Calculated properties

According to r2SCAN+U, MgNi4O8 (space group R3m) has a calculated least direct gap of 0.42 eV.
According to r2SCAN, rhombohedral Y2Mn5Co12 (space group R-3m, No. 166) has a density of 7.52 g/cm³, an energy above competing phases of 110 meV/atom, a cohesive energy of 4.32 eV/atom and a states at Fermi level of 0.42 per eV per atom.
According to r2SCAN, orthorhombic La2ZrO5 (space group Pnma, No. 62) has a volume of 15.7 Å³/atom.
According to r2SCAN, tetragonal MgPd5S (space group P4/mmm, No. 123) has a shear modulus of 50 GPa and a Young's modulus of 134 GPa.
According to r2SCAN, the (01-12) surface of delafossite CuGaO2 (space group R-3m) has a surface energy of 0.86 J/m2.
At the G0W0 with spin-orbit coupling level, monoclinic CdSnSbP (space group Cc, No. 9) shows a calculated band gap of 0.43 eV.
At the r2SCAN level, hexagonal GdYO2 (space group P6_3/mmc, No. 194) shows a calculated band gap of 0.00 eV.
At the r2SCAN level, tetragonal V2Os3Al (space group P4/mmm, No. 123) shows a density of 14.35 g/cm³, an energy above competing phases of 14 meV/atom, a cohesive energy of 6.70 eV/atom and a states at Fermi level of 0.60 per eV per atom.
According to r2SCAN+rVV10, Zr4Zn2N (space group Fd-3m) has a formation energy of -0.81 eV/atom.
At the the study of a defect in HSE06 (with r2SCAN+rVV10's lattice and size correction) level, Na in an interstitial position (Na_i) in α-molybdic oxide (space group Pnma, No. 62) shows a defect's donor level by HSE06, below the conduction-band bottom of 0.32 eV and a defect's deepest level by HSE06, from the nearer band edge of 0.32 eV.
According to r2SCANh, tetragonal Ag2MgSiTe4 (space group I-42m, No. 121) has a volume of 31.2 Å³/atom.
According to HSE06, cubic strontium titanium oxide has a calculated least direct gap of 3.78 eV. Experimentally, it has a smallest direct gap of 3.77 eV (cubic perovskite, single crystal, 300 K, spectroscopic ellipsometry).